Computed values

crystal & symmetry & system & experimental value & theory & remark & result \\
\hline
rhombohedral Al$_{7}$P$_{2}$BiSb$_{4}$ & R3m & - & - & hybrid DFT (HSE06) & - & calculated min. direct gap 0.515 eV \\
monoclinic CuKRbAs & P2$_{1}$/m & - & - & hybrid DFT (HSE06) & - & calculated min. direct gap 1.802 eV \\
orthorhombic AlGa$_{4}$P$_{2}$As$_{3}$ & Imm2 & biaxial ε$_{∥}$ = +2.4%, (010) plane & - & HSE12s & - & calculated min. direct gap 1.714 eV; median energy of optical excitations 5.101 eV \\
tetragonal CrLiNaO$_{4}$ & I$\bar{4}$ & - & - & LAK & - & calculated min. direct gap 3.494 eV \\
C14N2H6SeS & P1 & - & - & HSE06+D3(BJ) & - & calculated min. direct gap 2.322 eV \\
Ag2CdSnTe4 & I-42m & +2% uniaxial strain along [001], other dimensions held & - & DFT (r2SCAN) & doubtful: the gap is so narrow that the bands may be crossed or inverted & calculated min. direct gap 0.093 eV \\
trigonal Al$_{6}$In$_{2}$Sb$_{5}$As$_{3}$ & P3m1 & - & - & hybrid DFT (HSE06) & - & calculated min. direct gap 0.367 eV; median energy of optical excitations 4.301 eV \\
Bi2SbS2 & C2/m & +4.5% biaxial strain in the (001) plane & - & hybrid DFT (HSE06) & - & calculated min. direct gap 0.876 eV; E$_{strain}$ 14.94 meV per atom; mean biaxial stress (tension positive) 1.847 GPa \\
tetragonal GaCuSr$_{2}$O$_{3}$S & P4/nmm & strained +1.8% in shear between [001] and [110] & unstrained GaCuSr2O3S (P4/nmm): band gap 2.43 eV (powder, diffuse reflectance) & r2SCANh & - & calculated min. direct gap 1.902 eV \\
triclinic ZnMg$_{4}$S$_{4}$Se & P1 & - & - & N12 & - & calculated min. direct gap 3.117 eV \\
rhombohedral Sn$_{2}$CdPb$_{2}$S$_{5}$ & R3m & - & - & evGW0@r2SCAN & - & calculated min. direct gap 0.452 eV \\
Ba2MgUO6 & Fm-3m & +3% biaxial strain in the (111) plane, other dimensions held & - & r2SCAN+SOC & - & calculated min. direct gap 1.973 eV \\